Calculated properties

Within the learned potential PET-OMat, at its own relaxed structure and not DFT's, Li₂TbGa intermetallic (space group Fm3̄m) is found to have a volume in a learned potential, at its own relaxed structure of 18.10 Å³ per atom, a formation energy in a learned potential, at its own relaxed structures of -0.264 eV per atom and an energy above rivals in a learned potential, at its own relaxed structures of 50 meV per atom.
Within the learned potential PET-MAD, at its own relaxed structure and not DFT's, zirconium thallium nitride (Zr₃TlN) (space group Pm3̄m) is found to have a volume in a learned potential, at its own relaxed structure of 18.43 Å³ per atom, a formation energy in a learned potential, at its own relaxed structures of -0.979 eV per atom and an energy above rivals in a learned potential, at its own relaxed structures of -50 meV per atom.
Within the learned potential PET-MAD, at its own relaxed structure and not DFT's, MoSi3 (space group Pm-3n) is found to have a volume in a learned potential, at its own relaxed structure of 13.55 Å³ per atom, a formation energy in a learned potential, at its own relaxed structures of 0.099 eV per atom and an energy above rivals in a learned potential, at its own relaxed structures of 449 meV per atom.
cesium nickel indium sulfide (CsNi₃InS₂) (space group R3̄m) was studied in the learned potential PET-OMATPES, at its own relaxed structure and not DFT's, where its volume in a learned potential, at its own relaxed structure equals 23.82 Å³ per atom, its formation energy in a learned potential, at its own relaxed structures equals -0.582 eV per atom and its energy above rivals in a learned potential, at its own relaxed structures equals 101 meV per atom.
Li₈SrPt intermetallic (space group R3̄m) was studied in the learned potential PET-MAD, at its own relaxed structure and not DFT's, where its volume in a learned potential, at its own relaxed structure equals 20.53 Å³ per atom, its formation energy in a learned potential, at its own relaxed structures equals -0.120 eV per atom and its energy above rivals in a learned potential, at its own relaxed structures equals 88 meV per atom.
Within the learned potential PET-MAD, at its own relaxed structure and not DFT's, NbOI2 (space group Immm) is found to have a volume in a learned potential, at its own relaxed structure of 29.11 Å³ per atom, a formation energy in a learned potential, at its own relaxed structures of -1.427 eV per atom and an energy above rivals in a learned potential, at its own relaxed structures of 13 meV per atom.
radium palladium hydride (Ra₂PdH₄) (space group Cmc2₁) was studied in the learned potential PET-MAD, at its own relaxed structure and not DFT's, where its volume in a learned potential, at its own relaxed structure equals 19.92 Å³ per atom and its formation energy in a learned potential, at its own relaxed structures equals -0.492 eV per atom.
IrSn intermetallic (space group P2₁3) was studied in the learned potential PET-MAD, at its own relaxed structure and not DFT's, where its volume in a learned potential, at its own relaxed structure equals 17.25 Å³ per atom, its formation energy in a learned potential, at its own relaxed structures equals -0.057 eV per atom and its energy above rivals in a learned potential, at its own relaxed structures equals 186 meV per atom. In experiments on IrSn (P63/mmc), the volume is 19.05 Å³/atom (diffraction).